Simulation summary

## GaS in R-3m, -1.2% biaxial strain in the (0001) plane
r²SCAN+rVV10 results
volume: 21.2 Å³ per atom
measured: unstrained GaS (P63/mmc): volume 21.57 Å³/atom (diffraction)

## rock-salt vanadium carbide in Fm-3m, under 12 GPa pressure
MACE-MPA-0 (machine-learned potential) results
volume: 8.7 Å³ per atom
measured: VC (Fm-3m) at ambient pressure: volume 9.14 Å³/atom (diffraction)

## tetragonal hafnium oxide, +2% isotropic strain within the (001) plane
PBE results
volume: 11.6 Å³ per atom
measured: unstrained HfO2 (P21/c): volume 11.53 Å³/atom (diffraction)

## hexagonal NbTaN2 in P-6m2, -1.5% isotropic strain within the (0001) plane
PBEsol results
volume: 10.2 Å³ per atom

## tetragonal ruthenium dioxide in P42/mnm
PET-MAD-S 1.6 (machine-learned potential) results
volume: 10.4 Å³ per atom
measured: volume 10.45 Å³/atom (diffraction)

## orthorhombic titanium dioxide in Pca21, under 8 GPa pressure
PET-OMAD-S (machine-learned potential) results
volume: 8.9 Å³ per atom
measured: TiO2 (P42/mnm) at ambient pressure: volume 10.41 Å³/atom (diffraction)

## wurtzite GaN in P63mc, +0.5% uniaxial strain along [11-20]
GFN1-xTB (tight binding) results
volume: 13.0 Å³ per atom
measured: unstrained GaN (P63mc): volume 11.52 Å³/atom (diffraction)

## cubic AgPdCs2F6 in Fm-3m
vdW-DF-cx results
volume: 16.9 Å³ per atom

## HfSi3C4 in P3m1
PBEsol results
volume: 11.6 Å³ per atom

## zinc-blende indium phosphide in F-43m, uniaxially strained by +1.6% along [001]
GFN1-xTB (tight binding) results
volume: 26.8 Å³ per atom
measured: unstrained InP (F-43m): volume 25.03 Å³/atom (diffraction)

## trigonal Co5CdO6 in P3m1, under 8 GPa pressure
MACE-MPA-0 (machine-learned potential) results
volume: 12.4 Å³ per atom

## cubic Mg2Y in Fd-3m
PBEsol results
volume: 25.3 Å³ per atom
measured: Mg2Y (P63/mmc): volume 25.65 Å³/atom (diffraction)

## orthorhombic Ti3GeO8 in Cmmm, +2.4% isotropic strain within the (010) plane
PBE results
volume: 10.9 Å³ per atom

## tetragonal NbTaS2F4 in P4/mmm, uniaxially strained by -3% along [100]
PBEsol results
volume: 18.7 Å³ per atom

## trigonal Si2GeSn in P3m1
PET-OMat-S (machine-learned potential) results
volume: 24.8 Å³ per atom

## hexagonal LiNaS2 in P63/mmc, +1.5% isotropic strain within the (0001) plane
revTPSS results
volume: 20.1 Å³ per atom

## VZr2S2Se4 in C2/m
PBE+D3(BJ) results
volume: 21.6 Å³ per atom

## calcite-type ScBO3 in R-3c
SevenNet-l3i5 (machine-learned potential) results
volume: 10.3 Å³ per atom
measured: volume 9.93 Å³/atom (diffraction)

## BaS2 in C2/c
r2SCAN results
volume: 29.7 Å³ per atom
measured: volume 29.04 Å³/atom (diffraction)

## GeSn3O8 in Immm
WC results
volume: 11.9 Å³ per atom

## hexagonal AgK5S3 in P-62m, +3% isotropic strain within the (0001) plane
LDA results
volume: 31.4 Å³ per atom

## perovskite yttrium scandate, +4.5% isotropic strain within the (001) plane
PBE results
volume: 13.2 Å³ per atom

## ZrHfO4 in Pmmn
LDA results
volume: 10.7 Å³ per atom

## orthorhombic NiPt2Ge2 in Amm2, uniaxially strained by -0.5% along [100]
MACE-MPA-0 (machine-learned potential) results
volume: 15.4 Å³ per atom